First-principles data

Compound, Space group, Case, Theory, Result, measured
Pt3SSe2Te3, P3m1, -, RPA@r2SCAN, formation energy per atom -0.36 eV atom⁻¹, -
NaNdO2, R-3m, -, PBEsol+SOC, magnetic moment 0.74 μ_B/atom, -
shandite Sn2Co3S2, -, -, PET-OMat-S (machine-learned potential), average volume per atom 15.8 Å^3/atom, volume 15.54 Å³/atom (diffraction)
SrHgS2O8, R-3, -, SevenNet-l3i5 (machine-learned potential), formation energy per atom -1.58 eV atom⁻¹, -
H3Se2, P1, -, r2SCAN+D3(BJ), effective mass of electrons 0.51 m0, -
RuLa3Si, Pm-3m, -, r²SCAN, average volume per atom 30.9 Å^3/atom, -
Cd2HgMgTe4, R3m, -, MACE-MPA-0+D3(BJ) (machine-learned potential), average volume per atom 34.7 Å^3/atom, -
ZnRh3, Imm2, -1.5% biaxial strain in the (100) plane, PBEsol, electronic density of states near the Fermi level (within about 0.2 eV) 0.670 states/eV per atom; average Fermi velocity 4.293 10⁵ m/s; strain-induced change in total energy 9.232 meV/atom; average in-plane stress (tensile positive) -7.177 GPa, -